At the MACE-MPA-0 (machine-learned potential) level, CaCdAl in P$\bar{6}$2m, #189 (remark: without LO-TO splitting) shows a highest zone-center phonon frequency of 222 cm⁻¹.
According to SevenNet-0 (machine-learned potential), ScTaO4 in Cmc21 (remark: without LO-TO splitting) has a highest zone-center phonon frequency of 925 cm⁻¹.
According to DFT-PBE, gamma-magnesium hydride (+1% isotropic strain within the (001) plane) has a lattice constant a of 4.541 Å, a lattice constant b of 5.486 Å, a lattice constant c of 4.893 Å, a density of 1.434 g/cm³, a mean distance to the nearest neighbour of 1.924 Å and a shortest distance from Mg to its first shell of neighbours of 1.924 Å. In the lab, MgH2 (Pbcn) shows a = 4.521, b = 5.438, c = 4.934 Å (295 K, powder diffraction, on the paper's own axes). In the lab, unstrained MgH2 (tetragonal, P42/mnm) shows a density of 1.45 g/cm³ (298 K).
According to DFT-PBEsol, ordered Ta$_{0.25}$Nb$_{0.75}$N in P$\bar{6}$m2, #187 (ε$_{biax}$ = +1.5% in the (10$\bar{1}$0) plane, all other strains zero) has a mean distance to the nearest neighbour of 2.206 Å, a shortest distance from N to its first shell of neighbours of 2.206 Å and a longest distance from N to its first shell of neighbours of 2.230 Å.
According to PBE+D3(BJ), BiAsS$_2$ in P3m1, #156 (at the lattice parameters of BiAsSe$_2$) has a mean distance to the nearest neighbour of 2.714 Å and a mean distance from the S site to its first shell of neighbours of 2.841 Å.
According to DFT-PBE, WMo$_4$As$_3$P$_2$ in Cm, #8 (+1% isotropic strain within the (010) plane) has a calculated band gap of 0.0 eV.
At the DFT-PBE level, ScInBi$_2$O$_6$ in R3, #146 shows a calculated smallest direct gap of 3.193 eV.
At the PBE+D3(BJ) level, BaAl$_4$ in I4/mmm, #139 (at p = 1 GPa) shows a density of states within about 0.2 eV of the Fermi level of 0.246 states/eV per atom.
At the GW (G₀W₀@PBE) level, cuprite cuprous oxide (+1.5% isotropic strain within the (001) plane) shows a calculated band gap of 1.0 eV. Measurements on unstrained Cu2O (Pn-3m) find a band gap of 2.02 eV.
According to PBE+D3(BJ), WTe2 in Pmn21 (+0.75% shear strain between [010] and [100]) has a mean distance to the nearest neighbour of 2.744 Å, a shortest distance from Te to its first shell of neighbours of 2.712 Å and a longest distance from Te to its first shell of neighbours of 2.814 Å.
According to PET-OMat-S (machine-learned potential), RbKCa$_2$F$_6$ in Fm$\bar{3}$m, #225 (+3% [001] uniaxial strain) has a volume of 19 Å³ per atom.
According to SCAN, Ti$_2$Ta$_3$Nb$_3$C$_4$ in P3m1, #156 (-1% [0001] uniaxial strain) has a density of states within about 0.4 eV of the Fermi level of 0.515 states/eV per atom.
At the DFT-PBEsol level, HfO2 in Pca21 (+3% biaxial strain in the (001) plane, other dimensions held) shows a hole mass (harmonic mean over directions) of 1.950 m_e, an energy relative to the unstrained cell of 29.54 meV/atom and a mean in-plane stress, positive in tension of 13.01 GPa.
At the PET-MAD-S 1.6+D3(BJ) (machine-learned potential) level, indium monotelluride in P$\bar{6}$m2, #187 shows an elastic constant C44 of 9.83 GPa.
At the DFT-PBE level, a sheet of HgZnCl4 (+0.75% uniaxial strain in its plane, at right angles to a shortest lattice vector) shows an energy relative to the unstrained cell of 0.210 meV/atom and a uniaxial stress, positive in tension of 0.081 N/m.
At the MACE-MPA-0 (machine-learned potential) level, Cd$_7$S$_2$Se$_5$ in R$\bar{3}$m, #166 shows an elastic constant C44 of 29.09 GPa.
At the DFT-PBE level, Ti$_2$V$_3$Ga$_3$ in P6$_3$/mcm, #193 shows a volume of 15 Å³ per atom.
According to DFT-PBE, WMoGe$_2$Si$_2$ in Amm2, #38 (+0.5% isotropic strain within the (001) plane) has a lattice constant a of 4.665 Å, a lattice constant b of 4.670 Å, a lattice constant c of 8.058 Å, a density of 9.104 g/cm³, a mean distance to the nearest neighbour of 2.647 Å and a shortest distance from Mo to its first shell of neighbours of 2.661 Å.
According to DFT-PBEsol, Ti8Si7Ge in Fmmm has a lattice constant a of 7.235 Å, a lattice constant b of 8.340 Å, a lattice constant c of 15.16 Å, a density of 4.734 g/cm³ and a mean distance to the nearest neighbour of 2.612 Å.
At the PET-OMat-S (machine-learned potential) level, post-perovskite calcium iridate (-0.5% isotropic strain within the (001) plane) shows a volume of 12 Å³ per atom. In experiments on unstrained CaIrO3 (Cmcm), the volume is 11.34 Å³/atom (298 K, diffraction).
According to PET-OMat-S (machine-learned potential), lithium monoboride in P6$_3$/mmc, #194 (strained +4.5% in shear between [0001] and [1$\bar{1}$00]) has an energy relative to the unstrained cell of 0.515 meV/atom and a shear stress of 0.322 GPa.
According to SevenNet-0 (machine-learned potential), Ti$_3$SiO$_8$ in C2/m, #12 has a formation energy of -2.9 eV per atom.
According to PBE+U, HgInNiO$_4$ in Imma, #74 has a lattice constant a of 6.309 Å, a lattice constant b of 6.609 Å and a lattice constant c of 8.940 Å.
According to HSE06@PBE, a sheet of GaTe has an ionization potential of 5.7 eV.